Q: What does r2SCAN+rVV10 give for RuSbS (Pbca, no. 61)?
A: The volume is 18.1 Å³ per atom.

Q: What does G0W0 from r2SCAN (with r2SCAN's spin-orbit coupling added) give for NaLa(O2)2 (I41/amd, no. 141)?
A: The calculated least direct gap by G0W0 with spin-orbit coupling is 6.01 eV and the calculated excess of the least direct gap over the band gap by G0W0 with spin-orbit coupling is 0.02 eV.

Task: estimate the r2SCAN+rVV10 result for Cu2BeSiSe4 (I-42m, no. 121).
Answer: net moment 0.00 μB per atom

Q: What does r2SCAN give for Rb3Rh3Sn4O14 (P1, no. 1)?
A: The energy of formation is -1.59 eV per atom.

Q: What does r2SCAN give for PtCd (P4/mmm, no. 123)?
A: The volume is 17.0 Å³ per atom.

Q: What does r2SCAN give for Pd2PtCu4 (P-1, no. 2)?
A: The net moment is 0.00 μB per atom.

Q: What does r2SCAN give for Hf2Ni2InSb (I-42d)?
A: The shear modulus is 83 GPa and the Young's modulus is 206 GPa.

Q: What does Boltzmann equation in r2SCAN+rVV10 give for Hg2Cd2TeSe3 (C2, no. 5) (temperature: 300)?
A: The mean lattice thermal conductivity at 300 K by the Boltzmann equation in r2SCAN is 0.42 W/(m K), the lattice thermal conductivity in its worst direction at 300 K by the Boltzmann equation in r2SCAN is 0.40 W/(m K), the ratio of the best direction's lattice thermal conductivity to the worst's at 300 K by the Boltzmann equation in r2SCAN is 1.08, the mean width of the phonons, as a share of their frequency, at 300 K by the Boltzmann equation in r2SCAN is 7.89 % and the share of the lattice thermal conductivity that is tunnelling between modes at 300 K by the Boltzmann equation in r2SCAN is 25.00 %.

Task: estimate the r2SCAN result for Tm6RuTe2 (P-62m, no. 189).
Answer: volume 25.4 Å³ per atom

Task: estimate the r2SCAN result for Cu4Al (P213).
Answer: energy of formation -0.12 eV per atom

Q: What does r2SCAN give for Y4MgGaSi2 (I4/mcm, no. 140) (remark: the magnetic order is undecided)?
A: The net moment is 0.06 μB per atom.

Task: estimate the PBEsol result for Ta11Ru6Hg2 (P4/nmm, no. 129).
Answer: density 15.62 g/cm³, energy above competing phases 34 meV/atom and states at Fermi level 0.69 per eV per atom

Q: What does r2SCANh give for AgScIn7Al7O24 (P3m1)?
A: The density is 5.80 g/cm³.

Q: What does r2SCAN+rVV10 give for CdCoS2 (R-3m, no. 166)?
A: The bulk modulus is 94 GPa.

Q: What does r2SCAN give for the (112) surface plane of RhAuAl2 (Cmme, no. 67)?
A: The work function is 4.70 eV.

Task: estimate the r2SCAN+U result for Mn2Cr5SbO12 (P-3m1, no. 164).
Answer: density 5.19 g/cm³ and energy above competing phases 36 meV/atom

Q: What does HSE06+D3 give for AlSI (Pca21)?
A: The net moment is 0.00 μB per atom.

Q: What does r2SCAN+rVV10 give for the (311) surface of TcIn26P26Se (F-43m)?
A: The surface energy is 1.02 J/m².

Task: estimate the r2SCAN result for Gd2ZrO5 (Cmcm, no. 63) (remark: without LO-TO splitting).
Answer: top optical phonon 689 cm⁻¹

Task: estimate the PBEsol result for the (210) surface of CoNb2O3 (P4/mmm).
Answer: surface energy 1.56 J/m²

Task: estimate the r2SCAN+U result for Cu2Sc2O5 (Pna21, no. 33).
Answer: density 4.89 g/cm³ and energy above competing phases 27 meV/atom

Task: estimate the r2SCAN+rVV10 result for YSc3Zr10O26 (P-1, no. 2).
Answer: volume 11.5 Å³ per atom

Task: estimate the r2SCAN result for ZnSBr2 (P2, no. 3).
Answer: density 3.14 g/cm³, energy above competing phases 12 meV/atom and cohesive energy 2.53 eV/atom

Measurements on SrB4O7 (Pmn21) find a volume of 8.37 Å³/atom (diffraction).
Q: What does r2SCAN give for SrB4O7 (Pmn21)?
A: The volume is 8.4 Å³ per atom.